Computed values

According to DFT (PBEsol), wurtzite SZn has a static dielectric constant of 8.9. Experiment gives SZn (phase not stated) a static permittivity of 8.32 (298 K, eps11, clamped, at 10 kHz).
According to DFT (PBE), SrTiO3 in R3m has a static dielectric constant of 116.7. Experiment gives SrTiO3 (Pm-3m) a static permittivity of 300 (microwave).
At the DFT (PBEsol) level, AlGaP₂ in Pmn2₁ (+1.5% biaxial strain in the (001) plane) (remark: doubtful) shows a static dielectric constant of 11.7.
At the DFT (PBE) level, Al₅GaN₆ in P31m (+2% biaxial strain in the (11-20) plane) shows a static dielectric constant of 9.4.
At the DFT (PBEsol) level, InGa2P3 in Imm2 (at 8 GPa) shows a static dielectric constant of 12.2.
At the DFT (r2SCAN) level, GeMg₂N₄Si in Pc (at 5 GPa) shows a static dielectric constant of 8.2.
At the DFT (PBEsol) level, MgSb₂Si in Pna2₁ (remark: doubtful) shows a static dielectric constant of 14.4.
At the DFT (PBEsol) level, Al₅AsNP₃ in Imm2 (remark: doubtful) shows a static dielectric constant of 12.3.
According to DFT (PBEsol), In₂SSe in Pmn2₁ has a static dielectric constant of 21.2.
At the DFT (PBEsol) level, O₄SiTi in Cmmm (remark: doubtful) shows a static dielectric constant of 103.1. Experimentally, Ti0.5Si0.5O2 (alloy) has a static permittivity of 23 (sol-gel film calcined at 600 C, 0.5 kHz to 13 MHz, approximate).
At the DFT (r2SCAN) level, CdSSe₂Zn₂ in P3m1 shows a static dielectric constant of 9.4.
At the DFT (PBEsol) level, C₅Ge in P3m1 (+2.4% biaxial strain in the (0001) plane, other dimensions held) shows a static dielectric constant of 8.4.
At the DFT (PBEsol) level, O₃Sc₂ in R-3c (on the lattice of In2O3) shows a static dielectric constant of 34.9. In experiments on unstrained O3Sc2 (Ia-3), the static permittivity is 14.
According to LDA+U, RbCaF3 in Pm-3m has a static dielectric constant of 20.4.
According to DFT (PBE), wurtzite BP in P63mc (-2% biaxial strain in the (0001) plane) has a static dielectric constant of 9.3. Measurements on unstrained BP (F-43m) find a static permittivity of 11.
At the DFT (PBEsol) level, orthorhombic MgSiN2 in Pna21 (+1.2% biaxial strain in the (010) plane) shows a static dielectric constant of 8.9. In experiments on unstrained MgSiN2 (Pna21), the static permittivity is 10 (powder).
At the DFT (PBEsol) level, MgTe₂Zn in P-4m2 (+3% biaxial strain in the (001) plane) (remark: doubtful) shows a static dielectric constant of 10.0.
According to DFT (PBE), InBN2 in R3m (remark: doubtful) has a static dielectric constant of 75.4.
According to DFT (PBE), rock-salt GaN in Fm-3m has a static dielectric constant of 73.0. When GaN (2H, P63mc) is measured, the static permittivity is 8.9.
At the DFT (r2SCAN) level, AlInO₆Sc₂ in R3 (at 6 GPa) shows a static dielectric constant of 14.1.
According to DFT (PBE), Al3BP4 in P-43m has a static dielectric constant of 11.1.
At the DFT (PBE) level, Al₃BN₄ in P-43m shows a static dielectric constant of 10.1.
According to DFT (PBEsol), BiNaO₆Ti₂ in R3 (+1.6% uniaxial strain along [0001], other dimensions held) has a static dielectric constant of 70.4. Measurements on unstrained Na0.5Bi0.5TiO3 (rhombohedral perovskite, R3c) find a static permittivity of 150 (ceramic, 10 K, IR and THz spectroscopy).
At the DFT (PBEsol) level, BiCoZr in F-43m (-0.75% uniaxial strain along [110]) shows a static dielectric constant of 29.1.